[PBEsol] monoclinic MgZnSi2N4 (space group Pc), at 20 GPa: lattice constant a = 4.867 Å, lattice constant b = 5.095 Å, lattice constant c = 7.860 Å, density = 4.374 g/cm³, mean distance to the nearest neighbour = 1.774 Å, shortest distance from N to its first shell of neighbours = 1.701 Å
[PBEsol] rhombohedral Al2NP (space group R3m): lattice constant a = 3.445 Å, lattice constant c = 17.44 Å, density = 2.749 g/cm³, mean distance to the nearest neighbour = 2.027 Å, shortest distance from Al to its first shell of neighbours = 1.901 Å, longest distance from Al to its first shell of neighbours = 2.054 Å
[PBEsol] hexagonal Li2InAs (space group P63/mmc), at 2 GPa: lattice constant a = 4.661 Å, lattice constant c = 8.671 Å, density = 4.144 g/cm³, mean distance to the nearest neighbour = 2.760 Å, mean distance from the As site to its 3 nearest neighbours = 2.691 Å
[PBE] Mg2SnSiO6 (space group R3): lattice constant a = 5.086 Å, lattice constant c = 13.78 Å, density = 4.702 g/cm³, mean distance to the nearest neighbour = 1.898 Å
[PBEsol] AgPbAs (space group P42/mmc), at 6 GPa: lattice constant a = 4.814 Å, lattice constant c = 6.347 Å, density = 8.806 g/cm³, mean distance to the nearest neighbour = 2.566 Å, shortest distance from Ag to its first shell of neighbours = 2.407 Å, longest distance from Ag to its first shell of neighbours = 2.407 Å
[PBE] hexagonal LuGaO3 (space group P63/mmc): lattice constant a = 3.458 Å, lattice constant c = 11.72 Å, density = 8.008 g/cm³, mean distance to the nearest neighbour = 2.005 Å, shortest distance from Lu to its first shell of neighbours = 2.232 Å, longest distance from Lu to its first shell of neighbours = 2.232 Å [experiment: LuGaO3 (phase not stated): density = 8.8 g/cm³]
[PBE] SnGeSi14 (space group Amm2): lattice constant a = 7.864 Å, lattice constant b = 7.857 Å, lattice constant c = 11.09 Å, density = 2.833 g/cm³, mean distance to the nearest neighbour = 2.379 Å
[PBEsol] cubic Pt2ZnSn (space group F-43m), at 12 GPa: lattice constant a = 6.256 Å, density = 15.58 g/cm³, mean distance to the nearest neighbour = 2.709 Å, shortest distance from Sn to its first shell of neighbours = 2.709 Å, longest distance from Sn to its first shell of neighbours = 2.709 Å, change in volume = -6.125 %
[PBEsol] orthorhombic BaSr2Ti3O9 (space group Cmmm): lattice constant a = 5.557 Å, lattice constant b = 16.65 Å, lattice constant c = 3.925 Å, density = 5.490 g/cm³, mean distance to the nearest neighbour = 2.114 Å
[PBEsol] cubic ZnO (space group F-43m): lattice constant a = 4.559 Å, density = 5.706 g/cm³, mean distance to the nearest neighbour = 1.974 Å, shortest distance from Zn to its first shell of neighbours = 1.974 Å, longest distance from Zn to its first shell of neighbours = 1.974 Å [experiment: a = 4.47 Å (zinc-blende); ZnO (P63mc): density = 5.61 g/cm³ (theoretical density)]
[PBE+D3(BJ)] monoclinic W3MoSe4Te4 (space group Cm), +1.6% biaxial strain in the (100) plane: lattice constant a = 27.07 Å, lattice constant b = 3.435 Å, lattice constant c = 5.945 Å, density = 9.065 g/cm³, mean distance to the nearest neighbour = 2.605 Å, shortest distance from Mo to its first shell of neighbours = 2.551 Å
[PBE] rhombohedral Mg2CdZnO4 (space group R3m): lattice constant a = 3.103 Å, lattice constant c = 30.89 Å, density = 5.616 g/cm³, mean distance to the nearest neighbour = 2.174 Å, shortest distance from O to its first shell of neighbours = 2.131 Å, longest distance from O to its first shell of neighbours = 2.360 Å
[PBE] orthorhombic HfNiSi2 (space group Pmma), at 3 GPa: lattice constant a = 7.143 Å, lattice constant b = 3.546 Å, lattice constant c = 4.713 Å, density = 8.163 g/cm³, mean distance to the nearest neighbour = 2.440 Å, shortest distance from Si to its first shell of neighbours = 2.308 Å
[PBE+D3(BJ)] hexagonal TaW2MoS8 (space group P-6m2): lattice constant a = 3.190 Å, lattice constant c = 24.09 Å, density = 7.049 g/cm³, mean distance to the nearest neighbour = 2.420 Å
[r2SCAN] Ga2AlN3 (space group Immm): lattice constant a = 2.945 Å, lattice constant b = 4.164 Å, lattice constant c = 8.841 Å, density = 6.386 g/cm³, mean distance to the nearest neighbour = 2.064 Å, shortest distance from N to its first shell of neighbours = 2.046 Å
[PBEsol] FeSb2 (space group Pnnm): lattice constant a = 5.770 Å, lattice constant b = 6.428 Å, lattice constant c = 3.114 Å, density = 8.607 g/cm³, mean distance to the nearest neighbour = 2.524 Å [experiment: a = 5.833, b = 6.736, c = 3.197 Å (diffraction, on the paper's own axes), density = 8.16 g/cm³ (loellingite, 298 K)]
[PBE] vacancy-ordered double perovskite Cs2PbCl6 (space group Fm-3m), at 6 GPa: lattice constant a = 9.829 Å, density = 4.796 g/cm³, mean distance to the nearest neighbour = 2.738 Å, shortest distance from Cl to its first shell of neighbours = 2.527 Å, longest distance from Cl to its first shell of neighbours = 2.527 Å, change in volume = -24.94 % [experiment: Cs2PbCl6 (K2PtCl6 type (J1_1), Fm-3m) at ambient pressure: a = 10.44 Å]
[PBE] Y2C2IBr, sheet: lattice constant a = 3.855 Å, lattice constant b = 7.189 Å, mean distance to the nearest neighbour = 2.221 Å, height between the outermost atoms = 6.799 Å
[r2SCAN] Cd3HgZn2S6 (space group Cm), +1.2% uniaxial strain along [100]: lattice constant a = 15.18 Å, lattice constant b = 4.015 Å, lattice constant c = 9.631 Å, density = 5.060 g/cm³, mean distance to the nearest neighbour = 2.426 Å, shortest distance from S to its first shell of neighbours = 2.344 Å
[PBEsol] CaInAlO4 (space group R3m): lattice constant a = 3.380 Å, lattice constant c = 26.64 Å, density = 4.646 g/cm³, mean distance to the nearest neighbour = 2.003 Å
[PBEsol] hexagonal Ti6GaAs (space group P-6m2), +1% biaxial strain in the (0001) plane: lattice constant a = 5.663 Å, lattice constant c = 4.527 Å, density = 5.703 g/cm³, mean distance to the nearest neighbour = 2.775 Å, shortest distance from Ga to its first shell of neighbours = 2.782 Å, longest distance from Ga to its first shell of neighbours = 2.832 Å
[LDA] Ga2PAs (space group P3m1), +1.6% uniaxial strain along [0001]: lattice constant a = 3.867 Å, lattice constant c = 19.50 Å, density = 4.840 g/cm³, mean distance to the nearest neighbour = 2.382 Å, shortest distance from Ga to its first shell of neighbours = 2.366 Å, longest distance from Ga to its first shell of neighbours = 2.460 Å
[PBEsol] hexagonal ordered Na0.5Li0.5S (space group P63/mmc), -1.6% uniaxial strain along [1-100]: lattice constant a = 4.089 Å, lattice constant c = 10.34 Å, density = 2.061 g/cm³, mean distance to the nearest neighbour = 2.415 Å, shortest distance from Li to its first shell of neighbours = 2.582 Å, longest distance from Li to its first shell of neighbours = 2.613 Å
[PBE] orthorhombic Ti2NbN3 (space group Immm): lattice constant a = 3.041 Å, lattice constant b = 4.311 Å, lattice constant c = 9.161 Å, density = 6.378 g/cm³, mean distance to the nearest neighbour = 2.128 Å
[PBEsol] monoclinic Sc2InN3 (space group C2/m), C2/m order with 44% unlike pairs: lattice constant a = 16.59 Å, lattice constant b = 3.220 Å, lattice constant c = 5.533 Å, density = 5.857 g/cm³, mean distance to the nearest neighbour = 2.233 Å, β of the conventional cell = 108.8 °
[PBEsol] cubic Li2CuBi (space group Fm-3m): lattice constant a = 6.406 Å, density = 7.237 g/cm³, mean distance to the nearest neighbour = 2.774 Å, shortest distance from Li to its first shell of neighbours = 2.774 Å, longest distance from Li to its first shell of neighbours = 2.774 Å
[PBEsol] tetragonal ordered Mg0.5Zn0.5O (space group P-4m2), at 4 GPa: lattice constant a = 3.227 Å, lattice constant c = 4.423 Å, density = 4.387 g/cm³, mean distance to the nearest neighbour = 1.952 Å, shortest distance from Mg to its first shell of neighbours = 1.948 Å, longest distance from Mg to its first shell of neighbours = 1.948 Å
[r2SCAN] monoclinic ordered Hf0.5Zr0.5O2 (space group Pc), -1% biaxial strain in the (001) plane: lattice constant a = 4.993 Å, lattice constant b = 5.201 Å, lattice constant c = 5.101 Å, density = 8.368 g/cm³, mean distance to the nearest neighbour = 2.054 Å, shortest distance from O to its first shell of neighbours = 2.015 Å
[r2SCAN] wurtzite AlP (space group P63mc): lattice constant a = 3.862 Å, lattice constant c = 6.346 Å, density = 2.348 g/cm³, mean distance to the nearest neighbour = 2.367 Å, shortest distance from P to its first shell of neighbours = 2.367 Å, longest distance from P to its first shell of neighbours = 2.377 Å [experiment: AlP (cubic, F-43m): density = 2.4 g/cm³ (300 K)]
[r2SCAN] tetragonal Cs3ZnBr5 (space group I4/mcm): lattice constant a = 9.679 Å, lattice constant c = 15.21 Å, density = 4.024 g/cm³, mean distance to the nearest neighbour = 2.965 Å, shortest distance from Br to its first shell of neighbours = 2.409 Å, longest distance from Br to its first shell of neighbours = 3.803 Å [experiment: a = 9.633, c = 15.141 Å (X-ray diffraction)]
[LDA] hexagonal CuO (space group P63/mmc), at 1 GPa: lattice constant a = 3.143 Å, lattice constant c = 16.11 Å, density = 5.753 g/cm³, mean distance to the nearest neighbour = 1.815 Å, shortest distance from Cu to another atom = 1.814 Å [experiment: CuO (C2/c) at ambient pressure: density = 6.45 g/cm³ (298 K)]
[rev-vdW-DF2] orthorhombic SnGeSeTe (space group Pmn21), +1.5% uniaxial strain along [100]: lattice constant a = 4.216 Å, lattice constant b = 11.43 Å, lattice constant c = 4.661 Å, density = 5.884 g/cm³, mean distance to the nearest neighbour = 2.776 Å, shortest distance from Sn to its first shell of neighbours = 2.976 Å